First-principles data

Formula  Space group  Case  Method  Remark  Result  measured
orthorhombic FeW₁₅B₈  Imm2, No. 44  -  MS-PBEl  -  density of states N(E) averaged over approximately E_F ± 0.4 eV 0.502 states/eV per atom; near-E_F spin polarization -4.82 %; maximum spin magnetic moment on a single atom 2.011 μB  -
cubic cerium(IV) oxide(111) surface  -  9.3-Å-thick slab  optB88-vdW  -  calculated minimum vertical band gap 1.294 eV  bulk CeO2 (cubic fluorite, Fm-3m): smallest direct gap 3.27 eV (powder, UV-vis absorption)
orthorhombic Sr₂Au₅Al₅  Pmmm, No. 47  -  r2SCAN  -  length of lattice vector a 4.343 Å; lattice constant b 5.562 Å; c lattice constant 9.957 Å  -
trigonal Hf₃Ir₂CuAl₃  P31m, No. 157  substitutional platinum on the iridium site, 1 in every 6 substituted  LDA  -  density of states N(E) averaged over approximately E_F ± 0.4 eV 0.360 states/eV per atom  -
hexagonal Y₃CoAlS₇  P6₃, No. 173  neutral aluminum-on-yttrium antisite, periodic cell with 24 atoms  PBEsol  -  total spin moment m_s of the cell 2 μB; maximum spin magnetic moment on a single atom 1.139 μB  -
orthorhombic Ni₃O₄  Cmmm, No. 65  neutral vacant nickel site (site 2 of 2), 28-atom supercell, O-rich conditions  r2SCAN  doubtful: the cells may be in different spin or electronic states, so their differences needn't come from the stated change  defect formation energy -5.74 eV  -
hexagonal LiCdBO₃ (lithium cadmium borate)  P6̄, No. 174  neutral vacant cadmium site, periodic cell with 36 atoms  rev-vdW-DF2  doubtful: the moment doesn't fit the electron count, so bands are partly filled on this k-mesh  total spin moment m_s of the cell 1.735 μB; maximum spin magnetic moment on a single atom 0.390 μB  -
trigonal Sr₂RhGa₆  P3̄m1, No. 164  -  PBEsol  -  length of lattice vector a 5.996 Å; c lattice constant 5.771 Å; mass per unit volume 6.436 g/cm^3; average nearest-neighbor distance ⟨d_NN⟩ 2.690 Å; minimum interatomic distance 2.563 Å  -
SnSiGe2  P3m1  neutral Ge vacancy (next to 1 Si and 3 Sn), 32-atom cell  PBEsol  -  density of states N(E) averaged over approximately E_F ± 0.4 eV 0.237 states/eV per atom  -
PdPt2Sb2  R-3m  In substituting for Sb, 1 in 14  HSE06  -  substitutional energy 0.20 eV  -
monoclinic ordered Hg₀.₃₇₅Zn₀.₆₂₅S  Pm, No. 6  neutral vacant sulfur site (site 2 of 8), 32-atom cell, μ_i = μ_i(pure element)  HSE06  doubtful: it includes the strain energy of another functional's geometry  defect formation energy 1.19 eV  -
orthorhombic La₂CoO₄  -  -  HSE06  -  maximum spin magnetic moment on a single atom 2.687 μB  ordered moment 2.9 μB (for Co)
orthorhombic CsRb₃Tl₂Cl₁₀  Pmm2, No. 25  -  PET-MAD-S 1.6 (machine-learned potential)  -  volume per atom 34.5 Å³/atom  -
tetragonal Cu₃In(100) surface  I4/mmm, No. 139  3.8-Å-thick slab  HSE06  doubtful: it includes the strain energy of another functional's geometry  surface energy 1.10 J/m^2  -
La3P2S  P-3m1  (11-20) surface, 6.3 Å film  r²SCAN+SOC  -  calculated band gap 0.00 eV  -
tetragonal NiB (nickel monoboride)  I4₁/amd, No. 141  (110)-oriented surface, 5.2-Å-thick slab  TM  -  workfunction 5.34 eV  -
CoCu₂Al  -  (112̄0) slab, about 8 Å thick, with tin in place of the outermost aluminum  HSE06  doubtful  workfunction 4.27 eV  -
GeTe₂ (germanium ditelluride)  -  (001) slab, ~12 Å thick  HSE06  -  calculated minimum vertical band gap 0.799 eV  -
tetragonal Sc₃S₄  I4/mmm, No. 139  -  r2SCAN  -  length of lattice vector a 5.191 Å; c lattice constant 10.28 Å  -
orthorhombic Sn₂OFBr(110) surface  Cmme, No. 67  5.1-Å-thick slab  HSE06  -  average nearest-neighbor distance ⟨d_NN⟩ 2.240 Å; separation of the film's two opposite outermost atomic planes 3.101 Å; minimum interatomic distance 2.049 Å  -
triclinic Cu₄Ge₂Se₅S  P1, No. 1  -  HSE12s  -  volume per atom 21.3 Å³/atom  -
tetragonal FeCoSn₄  I422, No. 97  -  PBEsol  -  calculated band gap 0.00 eV  -
NiSnO3  R-3  (10-11) surface, 8.6 Å film  MACE-MPA-0 (machine-learned potential)  -  surface energy 1.57 J/m^2  -
monoclinic IrInO₄(001) surface  P2/c, No. 13  5.3-Å-thick slab  LDA (VWN)  doubtful: it includes the strain energy of another functional's geometry  surface energy 1.50 J/m^2  -